Compound & Symmetry & System & Method & Atomic volume [Å³/atom] & experiment \\
\hline
Re$_2$Fe & I4/mmm & without spin polarization & DFT-r2SCAN & 13.4 & - \\
GaTiTe & P4/nmm & - & DFT-r2SCAN & 19.6 & - \\
Co$_2$Ni$_3$Pt$_6$ & I4/mmm & - & DFT-PBEsol & 13.1 & - \\
Ba8Ga4HfTiTe2O24 & C2/m & - & DFT-r2SCAN & 13.3 & - \\
WPtAg & R-3m & - & DFT-r2SCAN & 16.1 & - \\
CsOs$_{16}$Si$_{14}$Sb$_2$ & Pmn2$_1$ & - & DFT-r2SCAN & 16.2 & - \\
AlW2O6 & P-1 & - & DFT-r2SCAN & 10.3 & - \\
KCuIr$_2$O$_6$ & P$\bar{3}$1m & - & DFT-r2SCAN & 15.2 & - \\
Li$_2$MgO$_2$ & P$\bar{3}$m1 & - & DFT-r2SCAN & 8.4 & - \\
LiB4 & I41/amd & - & DFT-r2SCAN & 8.4 & - \\
Nb$_4$W$_9$Se$_{26}$ & P$\bar{6}$2c & - & r²SCAN+rVV10 & 21.8 & - \\
AgTaO$_3$ & R$\bar{3}$c & - & r²SCAN+U & 12.1 & AgTaO3 (R3c): volume = 12.10 Å³/atom (diffraction) \\
LuYTe3 & R3m & - & HSE06+D3 & 31.6 & - \\
alpha-quartz BeF$_2$ & - & - & r²SCAN+rVV10 & 10.4 & volume = 11.21 Å³/atom (100 K, diffraction) \\
KCuBeTiSe3S & Ama2 & - & DFT-r2SCAN & 24.2 & - \\
Ti$_3$MoAl$_2$ & P$\bar{3}$m1 & - & DFT-r2SCAN & 15.9 & - \\